Computed values

According to r2SCAN, VZn$_{3}$ in Fmmm has a magnetization M of 0.6 μB/atom.
At the PBEsol+SOC level, Ba$_{2}$MnO$_{2}$Cl$_{2}$ in I4/mmm (in the unit cell of Sr$_{2}$MnO$_{2}$Cl$_{2}$) shows a magnetization M of 0.6 μB/atom.
At the r2SCAN level, FeCo2In3Ga in C2/m (remark: doubtful) shows a magnetization M of 0.0 μB/atom.
At the PBEsol+SOC level, PrAgGa$_{2}$Al in I$\bar{4}$m2 shows a magnetization M of 0.4 μB/atom.
According to r2SCAN, Sr2Fe3O5 in Cmmm (on the lattice of Sr2Cu3O5) has a magnetization M of 1.1 μB/atom.
According to HSE12, Fe$_{3}$GaSi$_{2}$ in P6/mmm has a magnetization M of 0.0 μB/atom.
At the PBE0-1/3 level, MnTe in Cmc2$_{1}$ (under uniaxial strain of +2.4% in the [100] direction, other dimensions fixed) shows a magnetization M of 0.0 μB/atom.
At the HSE06 level, L12 MnPt$_{3}$ (biaxially strained by +1% in the (111) plane) shows a magnetization M of 1.3 μB/atom. Experiment gives unstrained MnPt3 (Pm-3m) a saturation moment per atom of 1.01 μB.
At the HISS level, MnFeZn$_{4}$ in P4/mmm (uniaxial strain ε = -0.8% along [100]) shows a magnetization M of 1.2 μB/atom.
At the PBEsol+SOC level, Co$_{4}$AlSi$_{3}$ in Im$\bar{3}$m shows a magnetization M of 0.3 μB/atom.
At the PBEsol+SOC level, Mn$_{2}$InAl in P4/mmm (in the unit cell of Mn$_{2}$InGa) shows a magnetization M of 1.2 μB/atom.
At the PBEsol level, Sc$_{2}$TiInO in P4/mmm shows a magnetization M of 0.0 μB/atom.
According to r2SCAN, Gd2O3 in C2/m (on the lattice of In2O3) has a magnetization M of 2.8 μB/atom.
At the HSE03 level, MnPd$_{5}$ in Cmmm shows a magnetization M of 1.0 μB/atom.
According to r²SCAN+D3(BJ), CuSeO$_{3}$ in P$\bar{1}$ (under 6 GPa) (remark: not the ground state) has a magnetization M of 0.2 μB/atom. Experimentally, CuSeO3 (Pnma) at ambient pressure has a saturation moment per atom of 0.14 μB (powder, magnetometry).
At the PBEsol level, TaIrCoAl in R3m (biaxially strained by -2% in the (110) plane) shows a magnetization M of 0.0 μB/atom.